Bi2Zr3As (Cmcm), fixed Zr3Bi2Sb cell | HSEsol | computed band gap: 0.0 eV
Mn2GaLiO6 (R3), ferromagnetic | LMBJ | mean electron mass: 1.05 electron masses
Na2SeO4 (Cmcm), +1.5% uniaxial strain along [010] | r2SCAN | volume: 14 Å³ per atom [measured: unstrained Na2SeO4 (Fddd): volume = 13.94 Å³/atom (diffraction)]
In4BP4Sb (Imm2) | PBEsol | lowest optical phonon at the zone centre (negative if imaginary): -136.4 cm⁻¹
In5PdY3 (P-62m), ε_[1-100] = -1.5%, uniaxial | PET-MAD-S 1.6 (machine-learned potential) | energy relative to the unstrained cell: 1.634 meV/atom | uniaxial stress, positive in tension: -1.407 GPa
GaCoLuO4 (Cm), at p = 12 GPa | PBEsol | largest spin moment on one atom: 2.240 μB
Sn5C4O (Immm), +3% isotropic strain within the (001) plane | MACE-MPA-0 (machine-learned potential) | energy relative to the unstrained cell: 21.91 meV/atom | mean in-plane stress, positive in tension: 8.134 GPa
Ag9Cu (Pmmm) | r2SCAN | energy of formation: 0.0 eV per atom
Y2Sc2InN5 (C2/m) | PBEsol | onset of strong absorption (10 per μm): 1.872 eV | reflectance at 589 nm: 33.80 % | refractive index at 589 nm: 3.632 | extinction coefficient at 589 nm: 0.701 | refractive index at 193 nm: 2.442 | extinction coefficient at 193 nm: 1.836
TiMn2S4 (Cm), +1.6% isotropic strain within the (001) plane | PBEsol | density of states within about 0.2 eV of the Fermi level: 0.766 states/eV per atom | spin polarisation near the Fermi level: -26.59 % | largest spin moment on one atom: 2.416 μB | energy relative to the unstrained cell: 3.157 meV/atom | mean in-plane stress, positive in tension: 1.321 GPa
CuNiCoAl (Pmmm) | LDA (remark: doubtful: it relaxed to a cell whose proportions differ from the given one's by over 8%) | density of states within about 0.2 eV of the Fermi level: 0.583 states/eV per atom | mean Fermi velocity: 2.535 10⁵ m/s | largest spin moment on one atom: 0.000 μB
Ni4Pd5 (Immm), ε_[100] = -2%, uniaxial | r2SCAN | computed band gap: 0.0 eV
CdAgCuGeSe2Te2 (P1), ε_[010] = +1%, uniaxial | PET-MAD-S 1.6 (machine-learned potential) | volume: 27 Å³ per atom
Fe2Al3Ga (C2), on the lattice of Ru2Al3Ga | r2SCAN | bulk modulus: 106 GPa
SnGeSc4Se8 (R3m) | HSE06 | computed smallest direct gap: 1.599 eV | hole mass (harmonic mean over directions): 0.722 m_e
NaBaCdSb (F-43m) | PBEsol (remark: doubtful) | static permittivity: 53
MnS (R-3m) | PBEsol | mean electron mass: 0.71 electron masses
In2CoSc3 (P4/mmm), at p = 5 GPa | PBEsol (remark: doubtful: differences from other cells or methods may come from unequal k-meshes, smearings or other settings) | magnetocrystalline anisotropy (positive for an easy axis): 0.000 meV/atom | magnetocrystalline anisotropy per volume (positive for an easy axis): -0.001 MJ/m³
Bi2UO6 (P-3m1) | PBEsol | lowest optical phonon at the zone centre (negative if imaginary): 55.52 cm⁻¹ | mean electronic relative permittivity: 8.095 | long-wavelength refractive index (mean over directions): 2.845
Al6Cu (C2/m), at p = 15 GPa | r2SCAN | density of states within about 0.2 eV of the Fermi level: 0.275 states/eV per atom
Pb4CdSe5 (I4/mmm) | AM05 | computed smallest direct gap: 0.508 eV
Rb3IrH6 (Fm-3m), at 3 GPa | HSE06+BSE | median energy of the optical transitions: 7.326 eV
TaSn4S8Se2 (P3m1) | HSE06 | computed band gap: 0.0 eV
Al4NP2As (P3m1), at p = 7.5 GPa | HSE03+SOC | computed band gap: 0.6 eV